First-principles data

In2Mg [No. 139], +3% uniaxial strain parallel to [110] by vdW-DF-cx => atomic volume 24 A^3/atom
BaVO2H [P4/mmm] by GGA-PBEsol => formation energy from the elements -2.0 eV/atom
CrW3C2N2 [P-6m2] by GGA-PBEsol => DOS within ~0.2 eV of E_F 0.348 states/eV per atom
Be2SSe [No. 122], under biaxial strain of -2% in the (100) plane by GLLB-SC => harmonic average of the effective mass of holes over crystal directions 0.454 m_e
Zn2Cd3Se3Te2 [No. 160] by MACE-MPA-0 (machine-learned potential) => atomic volume 24 A^3/atom
PdNiCo3Fe5 [No. 8], -0.75% uniaxial strain parallel to [010] by SevenNet-0 (machine-learned potential) => elastic strain energy 0.266 meV per atom, uniaxial stress (tension positive) -0.965 GPa
Bi3S3O2 [I4/mmm], at 4 GPa by GW (G₀W₀@HSE06) => calculated lowest direct band-gap energy E_dir 0.806 eV
In2AlMnCa [No. 123] by GGA-PBEsol (remark: not the ground state; doubtful) => lowest optical phonon frequency at Γ (imaginary shown as negative) 44.86 cm⁻¹
B2 YZn [No. 221] by GGA-PBEsol => bulk elastic modulus 67 GPa [experiment: bulk modulus = 62 GPa]
C26H26S2 [No. 2], under 3 GPa pressure by rVV10 (remark: doubtful: the cell isn't fully relaxed) => atomic volume 8 A^3/atom [experiment: C26H26S2 (P-1) at ambient pressure: volume = 9.44 Å³/atom (120 K, diffraction)]
ReSnS4 [No. 12], under 4 GPa pressure by HISS => maximum local spin moment 1.944 μ_B
TaTiWMo5 [I4mm] by r²SCAN => formation energy from the elements -0.1 eV/atom
NbZnAgO4 [No. 82] by HSE => calculated lowest direct band-gap energy E_dir 4.385 eV
TlSe-type InGaSe2 [I4/mcm], started as I4cm by GGA-PBEsol => DOS within ~0.4 eV of E_F 0.131 states/eV per atom, energy per atom referenced to the I4/mcm structure -27.24 meV per atom
gamma-bismuth tin oxide by GGA-PBEsol => harmonic average of the effective mass of holes over crystal directions 3.245 m_e
AmRbO2F2 [No. 166] by GGA-PBEsol => a-axis length 4.231 angstrom, c 19.79 angstrom, mass density 6.474 g/cc, mean NN distance 2.208 angstrom, shortest Rb nearest-neighbour distance 2.850 angstrom